DFT results

With PET-OMat-S (machine-learned potential), we obtain for InCuGa₂Te₄ (indium copper gallium telluride) in I4̄2m an average volume per atom of 33.1 Å³ per atom.
With MACE-MPA-0 (machine-learned potential), we obtain for Ba2AgAu4Sb3 in P-4m2 (+1.5% uniaxial strain along [110]) an average volume per atom of 26.9 Å³ per atom.
Calculations on intermetallic IrPd₇ in Fm3̄m with DFT-LDA yield an average volume per atom of 14.1 Å³ per atom.
Calculations on intermetallic TiMoMn₄ in F4̄3m with DFT (PBEsol) yield an average volume per atom of 12.1 Å³ per atom.
Calculations on AgH₄WNS₄ in I4̄ with HSE06+D3 yield an average volume per atom of 17.0 Å³ per atom.
With DFT (PBEsol), we obtain for CeFeO₃ (cerium iron oxide) in R3̄c (remark: doubtful) an average volume per atom of 10.9 Å³ per atom.
Calculations on MgLa3N in Pmmm (-1% biaxial strain in the (010) plane) with HSE12s yield an average volume per atom of 28.1 Å³ per atom.
Calculations on intermetallic Rh₇Al in Fm3̄m with GFN1-xTB (tight binding) yield an average volume per atom of 13.5 Å³ per atom.
Calculations on HfTaO4 in P4/nmm with CHGNet 0.3.0 (machine-learned potential) yield an average volume per atom of 10.7 Å³ per atom.
With PET-OMat-S (machine-learned potential), we obtain for LuVNO in P4/mmm an average volume per atom of 12.1 Å³ per atom.
With PET-OMat-S (machine-learned potential), we obtain for intermetallic FeTl₂ in I4₁/amd an average volume per atom of 23.1 Å³ per atom.
With hybrid DFT (HSE06), we obtain for Ta₃ZnN (tantalum zinc nitride) in Cmcm an average volume per atom of 14.2 Å³ per atom.
Calculations on LaRuCoSi₂ (lanthanum ruthenium cobalt silicide) in I4̄m2 with DFT-LDA yield an average volume per atom of 16.1 Å³ per atom.
With DFT (PBEsol), we obtain for V2PdCuS4 in P312 an average volume per atom of 15.2 Å³ per atom.
With DFT (PBEsol), we obtain for CdZnSeTe in R3m an average volume per atom of 28.1 Å³ per atom.
Calculations on intermetallic MgAg₂Sn in P4/mmm with DFT-LDA yield an average volume per atom of 18.2 Å³ per atom.
With DFT (PBEsol), we obtain for Y3PdIn5 in P-62m an average volume per atom of 23.3 Å³ per atom.
Calculations on C₂₂H₁₂N₂O₂S in P1̄ (at p = 2 GPa) with r2SCAN+D3(BJ) yield an average volume per atom of 8.9 Å³ per atom. In experiments on C22H12N2O2S (P-1) at ambient pressure, the volume is 10.21 Å³/atom (173 K, diffraction).
With r2SCAN+rVV10, we obtain for C₂₂H₁₄N₂ in P2₁/c (at p = 3 GPa) an average volume per atom of 8.0 Å³ per atom. As measured, C22H14N2 (P21/c) at ambient pressure has a volume of 9.59 Å³/atom (293 K, diffraction).
With DFT-LDA, we obtain for NbS in P-6m2 (+0.75% biaxial strain in the (0001) plane) an average volume per atom of 15.0 Å³ per atom. Experimentally, unstrained NbS (P-6m2) has a volume of 15.55 Å³/atom (diffraction).
Calculations on ZrO₂ (zirconium oxide) in P4₂/nmc with MACE-MPA-0 (machine-learned potential) yield an average volume per atom of 11.8 Å³ per atom. In experiments on ZrO2 (P42/nmc), the volume is 11.16 Å³/atom (diffraction).
Calculations on PtN₂O₂ in R3̄m (+2.4% strain applied along the [11̄00] axis) with r2SCAN+D3(BJ) yield an average volume per atom of 13.6 Å³ per atom.
With PET-OMat-S (machine-learned potential), we obtain for PdNi3Au3In3 in P3m1 (-0.8% biaxial strain in the (0001) plane) an average volume per atom of 17.6 Å³ per atom.
Calculations on Sn2Pb2SeTe3 in I4/mmm with DFT (r2SCAN) yield an average volume per atom of 32.5 Å³ per atom.